Computed values

Task: estimate the DFT-PBEsol result for Co4Ni3Cu (#10).
Answer: formation energy per atom 0.0 eV atom⁻¹

Task: estimate the BEEF-vdW result for CoGa2O6 (#58) (no spin) (remark: doubtful: it includes the strain energy of another functional's geometry).
Answer: E − E(FM start) 420.3 meV per Co atom

Q: What does r²SCAN+D4 give for SeO2 (Pmc21) (+0.75% biaxial strain in the (100) plane)?
A: The median ħω of optical transitions is 7.493 eV.

Q: What does MS2 give for NaBeAs (P4/nmm) (remark: doubtful)?
A: The average electron effective mass is 0.46 m_e.

Q: What does TPSS give for Hf2InO (P63/mmc)?
A: The average DOS within approximately ±0.2 eV of the Fermi level is 0.624 states/eV per atom.

Q: What does GLLB-SC give for C12H14Cl4N4O2Pt (P-1) (at 1.5 GPa)?
A: The average electron effective mass is 3.27 m_e.

Task: estimate the MVS result for C8H26In2N4 (#2).
Answer: theoretical band-gap energy 3.4 eV

Task: estimate the HSE06+D3(BJ) result for C16H6S6 (#15) (at 1.5 GPa).
Answer: volume per atom 11 Å³/atom
Experimentally, C16H6S6 (C2/c) at ambient pressure has a volume of 12.73 Å³/atom (160 K, diffraction).